DFT results

BaMn2Sb2 [I4/mmm] was studied in HSE12s (remark: not the ground state; doubtful: it relaxed to a cell whose proportions differ from the given one's by over 8%), where its computed band gap equals 0.0 eV. Measurements on BaMn2Sb2 (I4/mmm) find a band gap of 0.41 eV (tetragonal ThCr2Si2-type, four-probe electrical resistivity).
Within DD-r2SCANH, palmierite-type Ba3V2O8 (biaxially strained by -1.5% in the (0001) plane) is found to have a computed band gap of 6.7 eV. When unstrained Ba3V2O8 (rhombohedral, R-3m) is measured, the optical gap is 4.0 eV (fundamental absorption boundary, optical absorption).
CdHg2Zn2Se5 [I-4m2] was studied in r2SCAN+SOC, where its computed band gap equals 0.4 eV.
TeSe2 [C2] (biaxially strained by -2.25% in the (010) plane) was studied in GAM, where its computed band gap equals 0.6 eV.
IrIn2 [C2/m] was studied in HSE06, where its computed band gap equals 0.0 eV.
Within MN12-SX, GaBiSe [P21/m] (in the AlBiSe lattice) is found to have a computed band gap of 1.0 eV.
LaAuS3 [P21/m] was studied in PBEsol0, where its computed band gap equals 2.5 eV.
Within r2SCAN0, RbNa2CuO2 [Pnnm] is found to have a computed band gap of 4.2 eV.
Within PBEsol+DMFT, VFe3Se4 [P-43m] is found to have a computed band gap of 0.2 eV.
Within PBEsol, TiSi4C5 [Imm2] is found to have a computed band gap of 1.2 eV.
Bi2Se3 [P-421c] was studied in PBEsol, where its computed band gap equals 0.6 eV. Experiment gives Bi2Se3 (R-3m) a band gap of 0.3 eV (298 K).
AlB4N4P [R3m] was studied in HSE06, where its computed band gap equals 0.4 eV.